DFT results

| Compound | Symmetry | System | measured | Theory | Remark | Heat of formation [eV/atom] |
|---|---|---|---|---|---|---|
| ReMoS4 | - | two-dimensional crystal | - | LDA | doubtful: it includes the strain energy of another functional's geometry | -0.7 |
| copper antimony disulphide (CuSbS2) | R3m | - | CuSbS2 (Pnma): formation enthalpy = -126.9 kJ/mol (powder, 298 K, EMF with a Cu+ solid electrolyte) | SevenNet-l3i5 (machine-learned potential) | - | -0.1 |
| defect chalcopyrite mercury selenogallate | - | - | - | LDA | - | -0.5 |
| zinc silicon nitride (ZnSiN2) | R3m | - | - | LDA | - | -0.9 |
| Cd8Co4Hf | I4/mmm | - | - | PBE | - | 0.2 |
| YScIn2N4 | R-3m | R-3m order with 33% unlike pairs | - | PBEsol | - | -0.9 |
| PtCo4Fe3 | Cmmm | - | - | r2SCAN | doubtful: it includes the strain energy of another functional's geometry | -0.2 |
| Ba3PdMnO6 | R-3c | - | - | PBE+U | - | -2.4 |
| Hf5NiSb3 | P63/mcm | - | - | PBE | - | -0.5 |
| ordered Hf0.5Zr0.5O2 | I41/a | - | - | SevenNet-l3i5+D3(BJ) (machine-learned potential) | - | -3.5 |
| HfSi3C2Ge2 | Cm | - | - | PBE | doubtful: it includes the strain energy of another functional's geometry | 0.0 |
| In3Sc4N7 | R-3m | R-3m atomic arrangement with 14% mixed pairs | - | PBEsol | doubtful: it includes the strain energy of another functional's geometry | -1.1 |
| cinnabar-phase HgSe | P3121 | - | HgSe (α, F-43m): formation enthalpy = -60 kJ/mol (298.15 K, third-law evaluation, gas flow vapour pressure) | PBEsol | - | -0.1 |
| InAlC3N6 | R3c | - | - | r2SCAN | - | -0.3 |
| Sn2Sr | P4332 | - | - | PBE | - | -0.4 |
| HgMoCs2F6 | Fm-3m | - | - | PBE | - | -2.4 |
| ScInCu2O4 | P-3m1 | - | - | r2SCAN+D3(BJ) | - | -2.0 |
| In2Sc2YN5 | R3m | - | - | PET-OMAD-S (machine-learned potential) | - | -1.1 |
| AlCo2 | P-3m1 | - | - | r2SCAN | - | -0.3 |
| BAlP2 | P3m1 | - | - | PET-OMat-S (machine-learned potential) | - | -0.2 |
| Sn2MgO3 | P4/nmm | - | - | rev-vdW-DF2 | - | -1.8 |
| TiSi5C6 | P3m1 | - | - | PBEsol | - | -0.2 |
| TiNaSSe | Pmm2 | - | - | LDA | - | -1.0 |
| Pb3GeTeSe3 | Cm | - | - | PBEsol | doubtful | -0.4 |
| Zr2CaSrO6 | I-42m | - | - | PBEsol | - | -3.4 |
| Mg7Zr | Fm-3m | - | - | PBEsol | doubtful: it includes the strain energy of another functional's geometry | 0.1 |
| GeTiO4 | Cmmm | - | - | WC | doubtful: it includes the strain energy of another functional's geometry | -2.4 |
| Sn6PAs3 | R-3m | - | - | PBEsol | - | 0.2 |
| Sn2W2S5Te3 | P3m1 | - | - | rev-vdW-DF2 | - | -0.3 |
| PdMg2 | P6222 | - | - | PET-OMat-S (machine-learned potential) | - | -0.5 |
| Cd2SrPAs | P4mm | - | - | PET-OMAD-S (machine-learned potential) | - | -0.5 |
| Zn2MgO3 | P63mc | - | - | MACE-MPA-0 (machine-learned potential) | - | -2.0 |